Simulation summary

Within r2SCANh, Ti2TaP6TeO24 (R3) is found to have a calculated band gap of 2.35 eV. Within HSE06, Ga8SbAs7 (F-43m) is found to have a calculated band gap of 0.91 eV. Within HSE06, Hf8O15F2 (C2/c) is found to have a calculated band gap of 5.82 eV. Ba2CaZrH2O4 (P4/mbm) was studied in HSEsol, where its calculated band gap equals 4.07 eV. Within DD-RSH-CAM with spin-orbit coupling, Hg2SnSiP4 (I-4) is found to have a calculated band gap of 1.10 eV. Co2Sb3As (P2_1) was studied in HSE06, where its calculated band gap equals 0.00 eV. Si16C15N (Cm) was studied in HSEsol, where its calculated band gap equals 1.48 eV. Bi2Po3 (C2/m) was studied in HSE06 (remark: without spin-orbit coupling), where its calculated band gap equals 0.47 eV. Within HSE06, NaAlSnP2 (R3m) is found to have a calculated band gap of 1.52 eV. Within G0W0 with spin-orbit coupling, kappa-gallia (Pna2_1) is found to have a calculated band gap of 4.96 eV. When it is measured, the band gap is 4.9 eV (κ). Within HSE06, Ca3ScAlSiS8 (Pc) is found to have a calculated band gap of 3.78 eV. Nb(SeO3)F3 (R-3) was studied in r2SCAN+rVV10, where its calculated band gap equals 4.05 eV. Within HSE06, Si14B4C17 (R3m) is found to have a calculated band gap of 2.09 eV. CsTaWN4 (R-3m) was studied in r2SCAN+rVV10, where its calculated band gap equals 2.26 eV. Within HSE06, Ca2Sn (dicalcium stannide) (Pnma) is found to have a calculated band gap of 0.24 eV. Experimentally, it has a band gap of 0.9 eV (PbCl2 type). Within r²SCAN, Nb5Co (Cmmm) is found to have a calculated band gap of 0.00 eV. RbKPbSnBr2Cl4 (P-1) was studied in r2SCAN+rVV10, where its calculated band gap equals 2.23 eV. NaLaMgTeO6 (Pc) was studied in HSE06, where its calculated band gap equals 4.88 eV. Mg3Ga8Al2Sn3P16 (Pmn2_1) was studied in HSE06, where its calculated band gap equals 1.99 eV. Within HSE06, Ba7Sr6Hg(O2)14 (P1) is found to have a calculated band gap of 3.33 eV. Mn16O48BrCl15 (Pm) was studied in HSE06+D3, where its calculated band gap equals 2.85 eV. Within r²SCAN, KTa4C3N2 (R-3m) is found to have a calculated band gap of 0.00 eV. Within HSE06, Sr10As2Se7 (P-1) is found to have a calculated band gap of 1.92 eV. Within HSE06, Ba2(SO4)2·H2O (P3_1) is found to have a calculated band gap of 7.40 eV. Within HSE06, K9HC13O(OH)8 (P1) is found to have a calculated band gap of 0.18 eV. LaTa3Se6 (P6_3/mcm) was studied in HSE06, where its calculated band gap equals 0.70 eV. Within DD-RSH-CAM with spin-orbit coupling, hexagonal gallium monosulfide is found to have a calculated band gap of 3.02 eV. When GaS (P63/mmc) is measured, the band gap is 2.59 eV (beta polytype, hexagonal, 77 K). MgBeF4 (I-4) was studied in HSE06, where its calculated band gap equals 9.00 eV. In2GaN3 (Cmc2_1) was studied in G0W0 with spin-orbit coupling, where its calculated band gap equals 1.32 eV. Ba16GdSc14AlO40 (Pm) was studied in r²SCAN, where its calculated band gap equals 2.96 eV. ZnTiN2 (zinc titanium nitride) (P3m1) was studied in r2SCAN+rVV10, where its calculated band gap equals 1.33 eV. Within HSE06, Ba3H2Si2O6 (R-3m) is found to have a calculated band gap of 5.92 eV.